formula & symmetry & case & method & result & measured \\
\hline
Fe$_2$CrMoO$_8$ & C2/m, no. 12 & - & PBE+U & lattice parameter a 10.20 Å; lattice constant b 9.523 Å; lattice constant c 7.022 Å; cell angle beta (conventional cell) 104.7 degrees & - \\
K$_3$BiNb$_2$O$_9$ & P4mm, no. 99 & +3.6% equibiaxial strain in (001) & rSCAN & electronic DOS in a window of about ±0.4 eV centered on the Fermi energy 0.184 states/eV per atom & - \\
Ca3NiO4F & I4/mcm & - & PBE+U & formation enthalpy -2.7 eV atom⁻¹ & - \\
MgGeN$_2$ & P3m1, no. 156 & - & DFT-PBE & G$_{VRH}$ 69.99 GPa; aggregate Young's modulus Y (VRH) 177.5 GPa; elastic tensor component C$_{11}$ 233.6 GPa; elastic tensor component C$_{12}$ 88.52 GPa; elastic tensor component C$_{13}$ 59.08 GPa; elastic tensor component C$_{33}$ 268.0 GPa & - \\
NbAs & I4$_1$md, no. 109 & -2% equibiaxial strain in (110) & PET-OMat-S (machine-learned potential) & mean atomic volume 17 Å^3/atom & unstrained NbAs (I41md): volume = 17.39 Å³/atom (diffraction) \\
NaBiTi2O6 & P4/mmm & - & vdW-DF-C09 & formation enthalpy -2.7 eV atom⁻¹ & - \\
GeSi$_{11}$ & Cm, no. 8 & - & DFT-PBE & m$_h$* (harmonic average over directions) 0.208 m_0 & - \\
SrGa$_2$ & P6/mmm, no. 191 & ε_[1$\bar{1}$00] = -4.5%, uniaxial & optB88-vdW & mean atomic volume 26 Å^3/atom & - \\